DFT results

monoclinic C5H10N2Te2 (C2/c, No. 15) (at 6 GPa) was studied in r2SCAN+D3(BJ), where its atomic volume equals 8.5 Å3/atom.
Within r2SCAN+rVV10, VCrP (P-31m) is found to have an atomic volume of 14.0 Å3/atom.
When MoCl3 (C2/c) at ambient pressure is measured, the volume is 22.32 Å³/atom (diffraction). cubic molybdenum trichloride (Pm-3m, No. 221) (at 1 GPa) was studied in SCAN, where its atomic volume equals 26.6 Å3/atom.
Within DFT (PBEsol), Pb4Cd2TeSSe4 (C2) is found to have an atomic volume of 26.8 Å3/atom.
Measurements on ZnSnAs2 (I-42d) find a volume of 25.04 Å³/atom (diffraction). monoclinic zinc tin arsenide (Cm, No. 8) was studied in DFT (r2SCAN), where its atomic volume equals 25.3 Å3/atom.
Within rev-vdW-DF2, tetragonal PtGeO2 (P4/nmm, No. 129) is found to have an atomic volume of 13.0 Å3/atom.
orthorhombic zirconium titanium tantalum nitride (ZrTiTa2N4) (Pmm2, No. 25) was studied in DFT (r2SCAN), where its atomic volume equals 10.7 Å3/atom.
orthorhombic LiAgAl2Sn2Se8 (Imm2, No. 44) was studied in hybrid DFT (HSE06), where its atomic volume equals 23.5 Å3/atom.
tetragonal intermetallic PtPd6Cd (P4/mmm, No. 123) was studied in DFT (r2SCAN), where its atomic volume equals 15.5 Å3/atom.
Measurements on C8H12O4 (P-1) at ambient pressure find a volume of 8.54 Å³/atom (298 K, diffraction). Within r2SCAN+D3(BJ)-ATM, triclinic C8H12O4 (P-1, No. 2) (at 8 GPa) is found to have an atomic volume of 6.4 Å3/atom.
Within DFT (PBEsol), Ta3VCo2 (Fmm2) (+1.5% uniaxial strain along [001]) is found to have an atomic volume of 14.5 Å3/atom.
In experiments on C6H16ClN (P31c) at ambient pressure, the volume is 8.60 Å³/atom (120 K, diffraction). Within rVV10, trigonal C6H16ClN (P31c, No. 159) (at 1.5 GPa) is found to have an atomic volume of 7.7 Å3/atom.
cubic zirconium ruthenium cobalt germanide (ZrRuCoGe) (F-43m, No. 216) was studied in DFT (r2SCAN), where its atomic volume equals 14.7 Å3/atom.
tetragonal Ni2SSe (P-4m2, No. 115) was studied in DFT (r2SCAN), where its atomic volume equals 17.0 Å3/atom.
Within DFT (PBEsol), tetragonal lead cadmium sulfide (Pb3Cd2S5) (I4/mmm, No. 139) is found to have an atomic volume of 23.5 Å3/atom.
Sc3Ga3WO12 (R3) was studied in DFT (r2SCAN), where its atomic volume equals 10.9 Å3/atom.
Within DFT (PBEsol), orthorhombic strontium silicide (Sr2Si3) (Cmcm, No. 63) (+2.4% biaxial strain in the (001) plane) is found to have an atomic volume of 24.8 Å3/atom.
V2Ta3W2C7 (R3m) was studied in DFT (PBEsol), where its atomic volume equals 10.2 Å3/atom.
As measured, unstrained Mo3Te4 (R-3) has a volume of 24.94 Å³/atom (293 K, diffraction). Within r2SCAN+D3(BJ)-ATM, Chevrel-phase Mo3Te4 (+2% uniaxial strain along [0001]) is found to have an atomic volume of 25.8 Å3/atom.
tetragonal intermetallic V4Ru4Zn3Cu (I4mm, No. 107) was studied in DFT (PBEsol), where its atomic volume equals 13.1 Å3/atom.
Within DFT (PBEsol), MnCr2GeS6 (R3) (R3 order with 38% unlike pairs) is found to have an atomic volume of 16.1 Å3/atom.
Within DFT (r2SCAN), trigonal MgCu5S5Se (P3m1, No. 156) is found to have an atomic volume of 18.5 Å3/atom.
Within DFT (PBEsol), cubic intermetallic Nb2MoNi (Fm-3m, No. 225) is found to have an atomic volume of 15.3 Å3/atom.
Experiment gives Cr3B4 (Immm) a volume of 8.20 Å³/atom (diffraction). Cr3B4 (Immm) was studied in PET-OMat-S (machine-learned potential), where its atomic volume equals 8.0 Å3/atom.
Within DFT (r2SCAN), tetragonal lithium fluoride (LiF5) (I41/amd, No. 141) is found to have an atomic volume of 11.3 Å3/atom.
Within PET-OMat-S (machine-learned potential), tetragonal Mn2Ta2CSi2 (I4/mmm, No. 139) is found to have an atomic volume of 12.8 Å3/atom.
Within DFT (r2SCAN), trigonal Ge6SSe3Te2 (P3m1, No. 156) (+3% biaxial strain in the (0001) plane) is found to have an atomic volume of 25.0 Å3/atom.
monoclinic intermetallic LaAuAl (C2/m, No. 12) was studied in hybrid DFT (HSE06), where its atomic volume equals 25.4 Å3/atom.
tetragonal intermetallic NbPt6Ga (P4/mmm, No. 123) was studied in MS2, where its atomic volume equals 15.0 Å3/atom.
Measurements on C14H10Cl4FeO2S7 (P-1) at ambient pressure find a volume of 14.71 Å³/atom (296 K, diffraction). triclinic C14H10Cl4FeO2S7 (P-1, No. 2) (at 4 GPa) was studied in vdW-DF-cx, where its atomic volume equals 11.7 Å3/atom.
Within DFT (LDA), orthorhombic CH3Cl (Cmc21, No. 36) is found to have an atomic volume of 9.9 Å3/atom.
Measurements on LaN (Fm-3m) find a volume of 18.30 Å³/atom (diffraction). Within DFT (PBEsol), rock-salt lanthanum nitride (Fm-3m, No. 225) is found to have an atomic volume of 18.1 Å3/atom.